* In₂AlN₃ (space group P6₃mc): PBE atomic volume 14.2 Å3/atom
* PtZnSi₂ (space group P3̄m1): PBEsol+SOC total DOS at the Fermi energy 0.411 states/eV per atom, average Fermi velocity 7.456 10⁵ m/s
* Ru₅Co₄Ni (space group P4/mmm): MACE-MPA-0 (machine-learned potential) lowest optical phonon frequency at Γ (imaginary shown as negative) 88.44 cm-1
* LiLa₂FeO₆ (space group R3̄): r²SCAN direction-averaged hole mass mh (harmonic mean) 1.395 m_0, highest spin magnetic moment among all atomic sites 2.544 μ_B
* KO₄Br (space group I4₁/a): HSE06@PBE theoretical E_gap 5.10 eV
* Sr2Mn2O5 (space group P4/mmm), started as Cmmm: SCAN (remark: not the ground state) electronic density of states near the Fermi level (within about 0.2 eV) 0.114 states/eV per atom, spin polarization around the Fermi energy 45.04 %, highest spin magnetic moment among all atomic sites 3.298 μ_B [measured: Sr2Mn2O5 (Pbam): ordered moment = 3.44 μB (for Mn, at 20 K, by neutron diffraction, on a powder)]
* CdZnO2 (space group P3m1): PBE density 5.952 g/cc, mean nearest-neighbour (NN) spacing 2.050 Å, cell parameter a 3.443 Å, length of lattice vector c 5.702 Å, shortest Cd nearest-neighbor distance 2.189 Å
* rock-salt NaCl (space group Fm3̄m), at p = 4 GPa: PBE atomic volume 20.4 Å3/atom [measured: NaCl (Fm-3m) at ambient pressure: volume = 22.19 Å³/atom (diffraction)]
* Co₃NiGeSi₃ (space group R3), -2% (0001) biaxial strain: PBE electronic density of states near the Fermi level (within about 0.2 eV) 0.405 states/eV per atom
* CuGaSeTe (space group P3m1): PET-MAD-S 1.6 (machine-learned potential) lowest optical phonon frequency at Γ (imaginary shown as negative) 46.76 cm-1
* PbO, nanosheet, in the SnO lattice: r²SCAN electron affinity (EA) 1.52 eV
* ordered In₀.₅Ga₀.₅S, nanosheet, uniaxially strained by -0.5% along a shortest lattice vector: PBEsol (remark: doubtful) direction-averaged hole mass mh (harmonic mean) 3.450 m_0
* LiTiO₂ (space group R3̄m): PBEsol density 3.305 g/cc, mean nearest-neighbour (NN) spacing 1.830 Å, cell parameter a 2.959 Å, length of lattice vector c 17.25 Å, average distance from the Li site to its 2 nearest neighbors 1.760 Å [measured: LiTiO2 (Fm-3m): density = 3.8 g/cm³ (powder, cubic, disordered Li and Ti)]
* AgCuSn₂ (space group Pmm2): LDA (VWN) theoretical E_gap 0.00 eV
* Si₂CN₄ (space group Aea2), -2% (001) biaxial strain: PBEsol theoretical lowest direct band-gap energy E_dir 4.307 eV
* Hf₄Zr₂CP₅ (space group Cm): r²SCAN average distance from the P site to its 6 nearest neighbors 2.626 Å